Calculated properties

Calculations on Ga4BAs5 (I-4m2) (-1% uniaxial strain along [100]) with HSE06 (remark: without LO-TO splitting) yield a highest zone-center phonon of 591 cm-1.
Calculations on MnP-type NiSi (ε = +2% along [100], all other strain components zero) with SevenNet-l3i5 (machine-learned potential) (remark: without LO-TO splitting) yield a highest zone-center phonon of 343 cm-1. Experimentally, NiSi (Pnma) has a highest zone-centre phonon of 398 cm⁻¹ (film, Raman scattering at room temperature).
With r2SCAN, we obtain for HgZn7Te8 (P3m1) (remark: without LO-TO splitting) a highest zone-center phonon of 200 cm-1.
Calculations on Sn3Se2Te (P21/m) with r2SCAN (remark: without LO-TO splitting) yield a highest zone-center phonon of 150 cm-1.
Calculations on Ti2CSb (P63/mmc) with PBEsol (remark: without LO-TO splitting) yield a highest zone-center phonon of 611 cm-1.
Calculations on Co2NiGe2 (R3m) (uniaxially strained by -1.6% along [11-20]) with r2SCAN (remark: without LO-TO splitting) yield a highest zone-center phonon of 286 cm-1.
Calculations on Cd2HgZnS4 (P-4m2) with LDA (remark: without LO-TO splitting) yield a highest zone-center phonon of 308 cm-1.
Calculations on Na2CdSTe (P3m1) (+3.38% shear, axes [1-100] and [0001]) with HSE06 (remark: without LO-TO splitting) yield a highest zone-center phonon of 249 cm-1.
With PBEsol, we obtain for B2 MnPd (+2.4% biaxial (001) strain at constant perpendicular cell length) (remark: not the ground state; without LO-TO splitting) a highest zone-center phonon of 190 cm-1.
Calculations on Sr10MgCd (I4/mmm) (on the lattice of Ca10MgCd) with MACE-MPA-0 (machine-learned potential) (remark: without LO-TO splitting) yield a highest zone-center phonon of 200 cm-1.
Calculations on Cd2Zn3S2Se3 (R3m) ((11-20) biaxial strain, ε = +1%) with PBEsol (remark: without LO-TO splitting) yield a highest zone-center phonon of 316 cm-1.
Calculations on Ru7Pd (Im-3m) (keeping the Fe7Pd lattice) with PET-OMat-S (machine-learned potential) (remark: without LO-TO splitting) yield a highest zone-center phonon of 331 cm-1.
With r2SCAN, we obtain for ordered GaSe0.75S1.25 (P1) (remark: without LO-TO splitting) a highest zone-center phonon of 406 cm-1.
With rVV10, we obtain for BaSrGe4As4 (P2/m) (remark: without LO-TO splitting) a highest zone-center phonon of 204 cm-1.
Calculations on AgGaTe2 (I-42d) (-2.25% uniaxial strain along [110]) with HSE06 (remark: without LO-TO splitting) yield a highest zone-center phonon of 206 cm-1.
Calculations on hexagonal Co2Ge with SevenNet-l3i5 (machine-learned potential) (remark: without LO-TO splitting) yield a highest zone-center phonon of 296 cm-1.
Calculations on InGa3P2As2 (P3m1) (at 2 GPa) with LDA (remark: without LO-TO splitting) yield a highest zone-center phonon of 382 cm-1.
With PET-OMat-S (machine-learned potential), we obtain for NiAs-type TiS (+4.5% shear, axes [11-20] and [1-100]) (remark: without LO-TO splitting) a highest zone-center phonon of 367 cm-1.
Calculations on TiAs2S6 (R3) ((0001) biaxial strain, ε = -1.5%) with r2SCAN+D3(BJ) (remark: without LO-TO splitting) yield a highest zone-center phonon of 422 cm-1.
With PBEsol, we obtain for Hf2Mo (Cmcm) (remark: without LO-TO splitting) a highest zone-center phonon of 185 cm-1.
With rVV10, we obtain for SnGeSeTe (P21/m) (ε = +2% along [010], all other strain components zero) (remark: without LO-TO splitting) a highest zone-center phonon of 183 cm-1.
With r2SCAN, we obtain for Rb2AcBiS4 (P2/m) (at 4 GPa) (remark: without LO-TO splitting) a highest zone-center phonon of 276 cm-1.
With r2SCAN, we obtain for Au2Ga2GeO6 (C2/m) (at 9 GPa) (remark: without LO-TO splitting) a highest zone-center phonon of 741 cm-1.
Calculations on HgZn2S2Te (P3m1) with Stillinger-Weber (force field) (remark: without LO-TO splitting) yield a highest zone-center phonon of 442 cm-1.